Simulation summary

Crystal	Symmetry	Case	measured	Theory	Calculated E_g (direct) [eV]
PtNa2C2	No. 164	-	-	HSE06@PBE	1.058
layered α-AlLiO2	-	-1.2% equibiaxial strain in (0001)	-	GW (G₀W₀@PBEsol)	9.637
ZnMg3S2Se2	No. 139	+2.25% strain applied along the [100] axis	-	HSE06@PBE	1.934
chalcopyrite MgSiAs2	I-42d	-	optical gap 1.83 eV (at an unstated temperature)	HSE06@PBE	1.752